DFT results

HSE06 predicts that a (1 1 0)-oriented surface of Tl2RuCl2Br4 (C2/m, #12) (film thickness 11.3 Å) (remark: doubtful: this k-mesh is coarse for a metal) has an electron affinity (EA) of 5.5 eV.
HSE06 gives magnesium substituting for strontium (Mg<sub>Sr</sub>) in Ruddlesden-Popper Sr<sub>2</sub>TiO<sub>4</sub> (substituted fraction x = 1/10) a theoretical largest spacing between adjacent energy levels near the Fermi level of 3.661 eV and a theoretical HOMO-LUMO energy gap ΔE<sub>HL</sub> of 3.661 eV. Experiment gives undoped Sr2TiO4 (Ruddlesden-Popper n=1 layered perovskite, tetragonal, I4/mmm) a band gap of 3.33 eV (powder, UV-Vis diffuse reflectance).
HSE06 predicts that a (001)-oriented surface of Mn<sub>2</sub>CuAs<sub>2</sub>O<sub>8</sub> (P-1) (18.5 Å thick layer) has a largest single-site spin moment (m<sub>max</sub>) of 4.355 μB.
WC predicts that AgCu (R-3m) (remark: doubtful: it includes the strain energy of another functional's geometry) has an E<sub>form</sub> of 0.1 eV/atom.
r²SCAN predicts that the (010) surface of Mg2CdSe3 (Cc) (19.0 Å film) has an ionisation energy of 6.4 eV.
r²SCAN gives a neutral iron antisite on the thorium site (Fe<sub>Th</sub>) in ThFeH<sub>6</sub> (R-3m) (simulation box of 32 atoms) a total magnetic moment per cell of 3.998 μB and a largest single-site spin moment (m<sub>max</sub>) of 3.371 μB.
PBEsol gives vanadium substituting for strontium in SrAl<sub>4</sub>O<sub>7</sub> (C2/c) (substituted fraction x = 1/4) a total magnetic moment per cell of 3 μB and a largest single-site spin moment (m<sub>max</sub>) of 2.403 μB.
PBEsol predicts that a (110)-oriented surface of ZrNbN (P4/nmm) (9.3 Å thick layer) has a WF of 3.7 eV.
HSE06+D3(BJ) gives tin substituting for aluminum (Sn<sub>Al</sub>) in Mg<sub>2</sub>Al<sub>2</sub>Se<sub>5</sub> (P-3m1) (substituted fraction x = 1/8) (remark: doubtful: it includes the strain energy of another functional's geometry) an energy of substitution of 2.4 eV.
HSE06 gives the (110) surface of WIr5Al4 (P4/mmm) (4.1 Å film) a theoretical E<sub>gap</sub> of 0.0 eV.
PBEsol+DMFT predicts that ZrNbSi<sub>2</sub>Bi<sub>2</sub> (P4mm) has a theoretical E<sub>gap</sub> of 0.0 eV.
HSE06 gives the (110) surface of Mg2NF (I41/amd) (8.9 Å film) an ionisation energy of 4.7 eV.
PBEsol+D3(BJ) gives a neutral zinc vacancy (V<sub>Zn</sub>) (site 1 of 3) in ordered Cd<sub>0.25</sub>Zn<sub>0.75</sub>S (R3m) (simulation box of 32 atoms) a theoretical largest spacing between adjacent energy levels near the Fermi level of 1.745 eV and a theoretical HOMO-LUMO energy gap ΔE<sub>HL</sub> of 0.000 eV. In the lab, Cd0.25Zn0.75S (alloy, P63mc) shows a band gap of 3.2 eV (film, optical absorption).
PBEsol predicts that a (11-20)-oriented surface of ordered In<sub>0.4</sub>Al<sub>0.6</sub>P (R3m) (4.0 Å thick layer) has an electron affinity (EA) of 3.8 eV.
HSE06 gives a (101)-oriented surface of Y<sub>2</sub>Au<sub>2</sub>Bi (P4/mbm) (10.3 Å thick layer) a WF of 3.3 eV.
r²SCAN+D4 gives a (010)-oriented surface of Na<sub>2</sub>TlAs (P2<sub>1</sub>/m) (11.3 Å thick layer) an ionisation energy of 3.5 eV.